{"compound": "HfVN2F2", "space_group": "Pm", "method": "r2SCAN meta-GGA", "net magnetic moment μ [μ_B/atom]": 0.2}
{"compound": "ZrTi2O6", "space_group": "C2", "method": "DFT (PBEsol)", "ΔEf [eV/atom]": -3.1}
{"compound": "Sr2Co2O5", "space_group": "Cc", "method": "r2SCAN meta-GGA", "largest single-site spin moment (m_max) [μ_B]": 2.850, "measured": "SrCoO2.5 (Ima2): ordered moment = 3.12 μB (for Co, give or take 0.13, the larger of two, on the octahedral site, at 10 K, by neutron diffraction, on a powder)"}
{"compound": "Sn5MgO6", "space_group": "P4mm", "system": "(001) plane strained biaxially by +0.8%", "method": "PBE+D3(BJ)", "conduction-band effective mass [mₑ]": 0.34}
{"compound": "Co", "space_group": "Im-3m", "method": "DFT (PBEsol)", "remark": "doubtful: the cell is unstable against strain in DFT", "C11 [GPa]": 204.4, "C12 [GPa]": 251.2, "C44 [GPa]": 155.9}
{"compound": "Ta4AlTe8", "space_group": "F-43m", "method": "r2SCAN meta-GGA", "remark": "doubtful: it includes the strain energy of another functional's geometry", "ΔEf [eV/atom]": -0.4}
{"compound": "YSiGeNbO8", "space_group": "I-4m2", "method": "DFT-LDA", "bulk modulus K [GPa]": 218}
{"compound": "HfZrNbN3", "space_group": "I4mm", "system": "(001) plane strained biaxially by +1.6%", "method": "revPBE", "DOS near EF (about ±0.2 eV) [states/eV per atom]": 0.372}